DFT results

| Crystal | Space group | Case | Theory | Remark | Result | observed |
|---|---|---|---|---|---|---|
| LaGaSe2 (lanthanum gallium selenide) | Pmc2_1 | (010)-oriented surface, 11.6-Å-thick slab | MS0 | doubtful: it includes the strain energy of another functional's geometry | specific surface energy 0.74 J/m^2 | - |
| HfTiS3Se | Cm | P at the S position (site 6 of 6), 1 out of 18 | r²SCAN+D3(BJ) | - | computed largest energy gap near the Fermi level 0.373 eV; computed energy separation between the highest filled and lowest empty states 0.000 eV | - |
| intermetallic Sr2Pd3AuGa4 | P-4m2 | neutral Au interstitial, 30-atom cell, chemical potentials of the pure elements | DFT (PBEsol) | - | formation energy E_f 0.76 eV | - |
| Ba2Cu3NiP8 (barium copper nickel phosphide) | P-4m2 | - | SOGGA | - | cell volume per atom 17.8 A^3/atom | - |
| HfZrTaS6 (hafnium zirconium tantalum sulfide) | P312 | sheet, 1-layer slab | HSE06+D3(BJ) | - | mean density of states in a window of roughly ±0.2 eV centred on E_F 0.351 states/eV per atom | - |
| WMoSSe3 | P2_1/m | - | TM | doubtful: it includes the strain energy of another functional's geometry | enthalpy of formation -0.74 eV atom⁻¹ | - |
| intermetallic Pd4Pt4In | I4/mmm | - | DFT (PBEsol) | - | cell volume per atom 15.2 A^3/atom | - |
| MgZrN2 | I41/amd | - | DFT (PBEsol) | - | enthalpy of formation -1.50 eV atom⁻¹ | - |
| In3AlN3As | Pm | - | DFT (LDA) | - | mean density of states in a window of roughly ±0.4 eV centred on E_F 0.150 states/eV per atom | - |
| intermetallic HfSc2Pt2Ag3 | Amm2 | - | DFT (r2SCAN) | - | polycrystalline shear wave velocity 2.118 km/s; elastic Debye temperature θ_D 265.2 K | - |
| ZrTa2MoS8 (zirconium tantalum molybdenum sulfide) | Pmm2 | neutral Ta monovacancy (site 2 of 2), 24-atom cell, chemical potentials of the pure elements | DFT (PBEsol) | doubtful: it includes the strain energy of another functional's geometry | formation energy E_f 6.28 eV | - |
| ytterbium niobate (YbNbO4) | I4_1/amd | - | hybrid DFT (HSE06) | 4f levels left out | computed bandgap 5.73 eV | YbNbO4 (monoclinic fergusonite, C2/c): band gap = 4.9 eV (powder, UV-vis diffuse reflectance) |
| AgPdAl3 | P3m1 | - | DFT (PBEsol) | - | cell volume per atom 16.5 A^3/atom | - |
| Hf3Zr3In | P63/m | Ti substituting for Zr, 1 in 12 | r²SCAN+D3(BJ)+SOC | doubtful: it includes the strain energy of another functional's geometry | ΔE_sub 0.28 eV | - |
| HfMoO4 | I41/amd | (110) surface, 7.0 Å film | r²SCAN+D3(BJ)-ATM | - | ionization potential 4.08 eV | - |
| Ca4AgCuN2 (calcium silver copper nitride) | Amm2 | (010)-oriented surface, 8.8-Å-thick slab | optB88-vdW | - | work function 3.14 eV | - |
| Y2AlN3 (yttrium aluminum nitride) | C2/m | - | MACE-MPA-0 (machine-learned potential) | - | enthalpy of formation -1.36 eV atom⁻¹ | - |
| Sr4P2ClBr | P2/m | - | DFT (PBEsol) | - | computed bandgap 1.34 eV | - |
| Zr4N5 (zirconium nitride) | C2/m | neutral N monovacancy (6-fold site), calculated in a cell of 27 atoms | DFT (r2SCAN) | - | average outward relaxation of the first-neighbor shell around the defect 0.106 Å; greatest distance moved by any host atom 0.117 Å | - |
| intermetallic Co2PdNi | P3m1 | Cu at the Pd position (next to 3 Co and 9 Pd), with 25% copper | DFT (r2SCAN) | - | unit cell dimension a 2.557 Å; c 16.50 Å; mean dopant–neighbour distance over the 12 closest atoms 2.582 Å; relative change in volume per atom -2.017 % | - |
| HgB4O7 | Pmn21 | neutral O vacancy (site 1 of 4), 48-atom cell | MS0 | doubtful | net spin magnetic moment per cell 0.129 Bohr magnetons; maximum spin magnetic moment on a single atom 0.077 Bohr magnetons | - |
| intermetallic Mg6IrZn | I4/mmm | - | DFT (LDA) | - | incompressibility 60 GPa | - |
| HfVO4 (hafnium vanadium oxide) | P2/c | (010)-oriented surface, 5.1-Å-thick slab | PBEsol+DMFT | - | largest lasting magnetic moment of any d shell in the paramagnetic regime 0.976 Bohr magnetons; largest equal-time local magnetic moment of any d shell 1.553 Bohr magnetons | - |
| Ge5S2Se2Te | Cm | (010)-oriented surface, 7.8-Å-thick slab | DFT (PBEsol) | - | computed direct band gap 0.797 eV | - |